First-principles data

Na2Be4(B2O5)(BO3)2 (space group P1, No. 1) | MS2 | formation enthalpy: -2.56 eV atom⁻¹
α-CsPbCl3 | r2SCANh | formation enthalpy: -1.77 eV atom⁻¹
alpha-SrTa2O6 | B3LYP | formation enthalpy: -3.33 eV atom⁻¹
BaTiSi3O9 (space group P-6c2, No. 188) | r2SCANh | formation enthalpy: -3.23 eV atom⁻¹
Sc5Si3 (space group P63/mcm, No. 193) | vdW-DF3-opt2 | formation enthalpy: -0.80 eV atom⁻¹; vs experimental value: formation enthalpy -719.1 kJ/mol, or -0.9316 eV/atom (solute-solvent drop calorimetry at 1473 K)
beta-HfB2O5 | DFT (r2SCAN) | formation enthalpy: -3.04 eV atom⁻¹
CsHoZnTe3 (space group Cmcm) | B3LYP | formation enthalpy: -1.33 eV atom⁻¹
BaMnO3 (space group P63mc, No. 186) | BLYP | formation enthalpy: -2.41 eV atom⁻¹
PbFe12O19 (space group P63/mmc, No. 194) | DFT-PBE | formation enthalpy: -1.24 eV atom⁻¹
Cr2GaC (space group P63/mmc, No. 194) | r2SCAN+D4 | formation enthalpy: -0.12 eV atom⁻¹
ThSi2-type USi2 | rev-vdW-DF2 | formation enthalpy: -0.30 eV atom⁻¹; vs experimental value: formation enthalpy -131 kJ/mol (direct-reaction calorimetry)
CoTiO3 (space group R-3, No. 148) | r2SCANh | formation enthalpy: -2.61 eV atom⁻¹; vs experimental value: formation enthalpy -291.5 kcal/mol (298 K)